First-principles data

- AuAgIn3Sn [No. 25], at 1.5 GPa: r2SCAN+SOC density of states within about 0.2 eV of the Fermi level 0.344 states/eV per atom
- Mn2NiPt9 [No. 164], +2.4% biaxial strain in the (0001) plane, other dimensions held: WC density of states within about 0.4 eV of the Fermi level 1.129 states/eV per atom, spin polarisation near the Fermi level -1.82 %, largest spin moment on one atom 3.781 μB
- NaAsS2 [No. 15]: r2SCAN meta-GGA transverse speed of sound in a polycrystal 2.300 km/s, elastic Debye temperature 268.9 K
- CrCo2In [No. 139]: HSE06 hybrid DFT theoretical band gap 0.00 eV
- wolframite-type MgMoO4 [P2/c], at 2 GPa: HSE06 hybrid DFT theoretical band gap 4.10 eV; vs lab value: MgMoO4 (C2/m) at ambient pressure: band gap 4.97 eV (single crystal, optical absorption edge)
- SrCa3Te2S2 [No. 65], +1.5% biaxial strain in the (001) plane, other dimensions held: GGA-PBEsol lowest optical phonon at the zone centre (negative if imaginary) -54.35 cm⁻¹, mean electronic relative permittivity 5.879, long-wavelength refractive index (mean over directions) 2.425
- KRbMgZn2Se4 [No. 8]: GGA-PBEsol (remark: doubtful) hole mass (harmonic mean over directions) 1.012 m_e
- Lu4TeS5 [No. 6]: r2SCAN+D3(BJ) (remark: doubtful: it includes the strain energy of another functional's geometry) energy of formation -2.19 eV/atom
- CdZn2SeTe2 [No. 3], -1.2% uniaxial strain along [010]: HSE06 hybrid DFT lowest optical phonon at the zone centre (negative if imaginary) 31.24 cm⁻¹
- Y4Se3SCl4 [No. 42], +1.5% shear strain between [100] and [001]: r2SCAN+D3(BJ) lowest optical phonon at the zone centre (negative if imaginary) 62.78 cm⁻¹
- InAlS2 [No. 46]: PET-MAD-S 1.6 (machine-learned potential) bulk modulus 35 GPa
- AgLaCuGa2 [No. 119]: MACE-MPA-0 (machine-learned potential) energy of formation -0.42 eV/atom
- CaSn2Sb [No. 123], -4.5% biaxial strain in the (001) plane: PET-OMat-S (machine-learned potential) energy relative to the unstrained cell 9.358 meV/atom, mean in-plane stress, positive in tension -0.362 GPa
- CrPb2 [I4/mmm]: r2SCAN meta-GGA (remark: not the ground state) density of states within about 0.2 eV of the Fermi level 0.581 states/eV per atom, mean Fermi velocity 7.167 10⁵ m/s, spin polarisation near the Fermi level 32.34 %, largest spin moment on one atom 4.134 μB
- BaNiGe [P4/nmm]: rSCAN (remark: doubtful: it includes the strain energy of another functional's geometry) energy of formation -0.50 eV/atom
- In3GaP4 [No. 25]: r2SCAN meta-GGA energy of formation -0.40 eV/atom
- Y2ScRh3Ni3In3 [No. 44], +1% biaxial strain in the (010) plane: PET-OMAD-S (machine-learned potential) lowest optical phonon at the zone centre (negative if imaginary) 56.37 cm⁻¹
- BaMgCu [P-6m2]: HSE06 hybrid DFT energy of formation 0.02 eV/atom
- HfTaN2 [P63/mmc]: HSE06 hybrid DFT (remark: doubtful) density of states within about 0.2 eV of the Fermi level 0.379 states/eV per atom
- WSnO4 [Cmmm]: r2SCAN meta-GGA transverse speed of sound in a polycrystal 3.330 km/s, elastic Debye temperature 487.2 K
- Tl2ThSnS4 [P2/m]: OFR2 volume 27.2 Å³/atom
- Ta2MoSi [No. 131]: r2SCAN meta-GGA volume 15.8 Å³/atom
- KAg2Cu3P2 [No. 166]: GGA-PBEsol (remark: without LO-TO splitting) top optical phonon 393 cm-1
- Sn5SiP6 [No. 8]: r2SCAN meta-GGA (remark: doubtful: it includes the strain energy of another functional's geometry) energy of mixing from SnP and SiP in the R3m structure 19.83 meV/atom